First-principles data

rhombohedral SbI₃ in R3̄ by HSE06@PBE -> computed band gap 2.58 eV; vs lab value: band gap 2.3 eV
GeBiSbTe₄ in R3m, (0001) biaxial strain, ε = -0.8% by rVV10 -> strain energy E_s 0.848 meV/atom, average in-plane stress (tensile positive) -0.539 GPa
CdHgTe2 in Cm by MACE-MPA-0+D3(BJ) (machine-learned potential) -> volume per atom 35.2 A^3/atom
CuAlO2 in P63/mmc, on the lattice of CuGaO2 by PBEsol -> low-frequency dielectric constant 10.1; vs lab value: unstrained CuAlO2 (R-3m): static permittivity 5.5 (single crystal, along c, polarized infrared reflectance)
K3NaCrCl6 in R-3m, at 8 GPa by HSE06 (remark: doubtful: the run may have ended in a false, metastable or unconverged electronic or spin state) -> computed band gap 0.00 eV
RhNi3Al4 in P4/mmm by MS2 -> DOS within ~0.2 eV of E_F 0.344 states/eV per atom
HfVO4 in P21/c, +0.8% uniaxial strain along [010] by PBEsol -> total magnetic moment per atom 0.17 Bohr magnetons per atom
ordered KCl₀.₈I₀.₂ in R3̄m, under an applied pressure of 2 GPa by HSE06 -> computed lowest direct band-gap energy E_dir 4.935 eV
α-quartz SiO₂, uniaxial [0001] strain of +1% by PBEsol -> volume per atom 13.0 A^3/atom; vs lab value: unstrained SiO2 (P3121): volume 12.56 Å³/atom (diffraction)
HfPtS2Se2 in P3m1, -1% uniaxial strain along [1-100] by r2SCAN+D3(BJ) (remark: doubtful) -> orientationally averaged effective hole mass (harmonic average) 1.232 mₑ
ZrNb2N3 in P-3m1 by PET-OMAD-S (machine-learned potential) -> E_f -1.44 eV atom⁻¹
YAg₃ in Fm3̄m by r2SCAN+rVV10 -> DOS within ~0.2 eV of E_F 0.580 states/eV per atom, mean carrier speed at the Fermi energy 6.328 10⁵ m/s
TiO₂ in Fd3̄m, biaxially strained by +2.25% in the (001) plane, cell otherwise fixed by PBE -> computed band gap 3.22 eV; vs lab value: unstrained TiO2 (phase not stated): band gap 3.0 eV (298 K)
ordered In₀.₂₅Ga₀.₇₅As in Amm2, (001) biaxial strain, ε = +1.5% by B3PW91 -> computed lowest direct band-gap energy E_dir 0.857 eV; vs lab value: In0.25Ga0.75As (alloy, F-43m): band gap 1.18 eV (film, strained on GaAs, optical measurement)
TaNbTi₂Al₁₂ in Pmmm by r²SCAN -> D_calc 4.598 g cm⁻³, average nearest-neighbour interatomic distance 2.703 Å, unit-cell parameter a 3.824 Å, cell parameter along the b axis 7.647 Å, lattice parameter c 8.565 Å, Ti-site bond length averaged over the 12 nearest neighbours 2.809 Å
CsRbBi₂F₈ in P2/m, (010) biaxial strain, ε = +0.5% by PBEsol -> unit-cell parameter a 7.280 Å, cell parameter along the b axis 4.156 Å, lattice parameter c 7.915 Å, D_calc 5.745 g cm⁻³, average nearest-neighbour interatomic distance 2.406 Å, shortest F–X distance (X in the first shell) 2.234 Å
Zn₄SeSTe₂ in P2/m by HSEsol -> computed band gap 0.00 eV
LiCoF₄ in P2₁/c by PBE (remark: not the ground state) -> shortest Li–X distance (X in the first shell) 2.011 Å, maximum distance from Li to its first-shell neighbors 2.100 Å
Ge₂Sb₂SeSTe₃ in Cm by PET-MAD-S 1.6 (machine-learned potential) -> volume per atom 30.2 A^3/atom
Re₂Mo₂S₃Te₅ in Pm by PET-OMat-S (machine-learned potential) (remark: doubtful: it includes the strain energy of another functional's geometry) -> E_f -0.28 eV atom⁻¹
BeCd₄Zn₃S₈ in Pm by r2SCAN+D4 (remark: doubtful: it includes the strain energy of another functional's geometry) -> E_f -0.92 eV atom⁻¹
orthorhombic LiMgN, (100) biaxial strain, ε = -4.5% by PBE0@PBE -> computed band gap 3.96 eV; vs lab value: unstrained LiMgN (alloy, Fm-3m): band gap 3.2 eV (photoacoustic spectroscopy)
BaPbSn₂O₆ in P4/mmm, uniaxial ε_[110] = -3%, ε_⊥ = 0 by HSE06@PBE -> computed lowest direct band-gap energy E_dir 3.353 eV
CaCl₂ in R3̄m by PBE+D3(BJ) -> lowest optical phonon frequency at Γ (imaginary shown as negative) 165.4 cm^-1, direction-averaged optical dielectric constant 2.829, n_∞ (orientational average) 1.682, signed birefringence (n_ε − n_ω) -0.070; vs lab value: CaCl2 (hydrophilite, Pnnm): refractive index 1.605 (at 589 nm)
Pb₂ZrTiO₆ in P4mm by rSCAN -> computed lowest direct band-gap energy E_dir 3.297 eV
AgGaOS in P3m1 by BLYP -> computed band gap 0.00 eV
Fe₇Pt₈Ni in Cmmm, (001) biaxial strain, ε = -3% by LDA -> total magnetic moment per atom 1.37 Bohr magnetons per atom
CGe₂Si₅ in R3m by GFN1-xTB (tight binding) -> DOS within ~0.2 eV of E_F 0.082 states/eV per atom
InGa₂AlSb₄ in R3m, uniaxial [0001] strain of +3% by r²SCAN -> ⟨ε_⊥⟩ -0.556 %
Pb₂HfZrO₆ in R3m by SevenNet-l3i5+D3(BJ) (machine-learned potential) (remark: without LO-TO splitting) -> top zone-centre optical mode 793 cm^-1
CoPtPdNi in Cmmm, uniaxial [001] strain of +0.5% by SevenNet-l3i5 (machine-learned potential) -> volume per atom 13.5 A^3/atom
NbWS4 in P-6m2, +1.12% shear strain between [1-100] and [11-20] by PBE+D3(BJ) -> computed band gap 0.00 eV